Simulation summary

Calculations on Cu₂Si₃ (space group P3̄m1) with PET-OMAD-S (machine-learned potential) yield an atomic volume of 14.2 Å^3/atom.

With DFT (r2SCAN), we obtain for TiCo6Si5 (space group Cmmm) (at 6 GPa) a magnetic moment of 0.50 μB per atom.

With revTPSS, we obtain for ordered PbHg₀.₅Zn₀.₅Se₂ (space group Pmmm) a density of states N(E) averaged over approximately EF ± 0.2 eV of 0.305 states/eV per atom.

With rev-vdW-DF2, we obtain for ordered GeSe₀.₅Te₀.₅ (space group R3m) (R3m order with 55% unlike pairs) a total energy with respect to the R3m configuration with 40% unlike-atom pairs of 3.260 meV atom⁻¹.

Calculations on Ge₂SiN₄ (space group I4̄2d) (-1% uniaxial strain along [001]) with PET-OMAD-S (machine-learned potential) yield a total energy per atom referenced to zero strain of 0.647 meV atom⁻¹ and a σ_uniaxial (tensile > 0) of -1.903 GPa.

Calculations on La₃RhIn₃Sn₂ (space group P6̄2m) with PET-MAD-S 1.6 (machine-learned potential) yield an atomic volume of 27.0 Å^3/atom.

Calculations on MgAlNO (space group Pmc2₁) with MACE-MPA-0 (machine-learned potential) yield an atomic volume of 11.3 Å^3/atom.

Calculations on Ru₃PtNiAl₅ (space group P4mm) (+1.5% shear strain between [001] and [100]) with DFT (r2SCAN) yield a density of states N(E) averaged over approximately EF ± 0.2 eV of 0.379 states/eV per atom, a total energy per atom referenced to zero strain of 1.055 meV atom⁻¹ and a shear component of the stress tensor of 1.718 GPa.

Calculations on CaAuZn (space group Pnma) with r2SCAN+SOC (remark: doubtful: it includes the strain energy of another functional's geometry) yield a formation enthalpy of -0.68 eV per atom.

With LDA (VWN), we obtain for Ga₂AlN₂As (space group P3m1) (on the lattice of Ga2AlN2P) a density of states N(E) averaged over approximately EF ± 0.2 eV of 0.156 states/eV per atom.

Calculations on ordered SnS₀.₇₅Se₀.₂₅ (space group Amm2) with GLLB-SC yield a computed smallest direct gap of 0.978 eV. Experimentally, SnS0.75Se0.25 (alloy, orthorhombic, Pnma) has a smallest direct gap of 1.2 eV (film, UV-Vis transmission).

Calculations on Ba₃PtPd₈ (space group R3̄m) with PET-OMAD-S (machine-learned potential) (remark: without LO-TO splitting) yield a maximum zone-center phonon frequency (no LO-TO splitting) of 218 cm^-1.

With PBEsol+DMFT, we obtain for HfFe₂B₂ (space group I4/mmm) (+1.5% biaxial strain in the (001) plane, other dimensions held) a computed band gap of 0.00 eV.

With hybrid DFT (HSE06), we obtain for In₃AsS₃ (space group Cm) (-0.75% biaxial strain in the (010) plane) a computed band gap of 1.29 eV.

With PET-OMat-S (machine-learned potential), we obtain for LaAu₄Sn₃ (space group P4/mmm) (remark: without LO-TO splitting) a maximum zone-center phonon frequency (no LO-TO splitting) of 184 cm^-1.

With DFT (PBEsol), we obtain for NbCo₂Sb (space group Fm3̄m) a density of states N(E) averaged over approximately EF ± 0.2 eV of 1.377 states/eV per atom, a Fermi-surface average of vF of 1.927 10⁵ m/s, a spin polarization P close to the Fermi level of -37.85 % and a maximum local spin moment of 0.264 μB.

Calculations on Ga₂NSb (space group P3m1) (at 15 GPa) with DFT (r2SCAN) (remark: without LO-TO splitting) yield a maximum zone-center phonon frequency (no LO-TO splitting) of 638 cm^-1.

Calculations on cadmium diarsenide (CdAs₂) (space group I4₁22) (+2% biaxial strain in the (110) plane) with mBEEF yield an atomic volume of 26.5 Å^3/atom.

Calculations on Co₂Pt₃Ni₂ (space group R3m) with DFT (r2SCAN) (remark: doubtful: it includes the strain energy of another functional's geometry) yield a formation enthalpy of -0.01 eV per atom.

With MVS, we obtain for Ir₇Hg (space group Fm3̄m) (-1.5% biaxial strain in the (111) plane) an optical reflectivity at a wavelength of 589 nm of 75.05 %, a n(589 nm) of 2.515, an imaginary part of the refractive index at 589 nm of 5.288, a n(193 nm) of 1.064 and an imaginary part of the refractive index at 193 nm of 1.823.

Calculations on Cu₉AuSn₂ (space group P4/mmm) with PET-OMat-S (machine-learned potential) yield a K0 of 117 GPa.

Calculations on DyPd₂Pb (space group Fm3̄m) with PBEsol+U yield an atomic volume of 19.5 Å^3/atom.

With MACE-MPA-0 (machine-learned potential), we obtain for ScTaCo₄Ga₂ (space group P6̄m2) an elastic constant C44 of 59.44 GPa, a Poisson's ratio from the Hill-averaged bulk and shear moduli of 0.326, a vL (polycrystal) of 5.112 km/s, a polycrystalline shear wave velocity of 2.598 km/s and a Debye temperature from elastic wave velocities of 359.5 K.

With MACE-MPA-0 (machine-learned potential), we obtain for MnFe₆ (space group C2/m) (+2% uniaxial strain along [010]) (remark: not the ground state) an atomic volume of 10.9 Å^3/atom.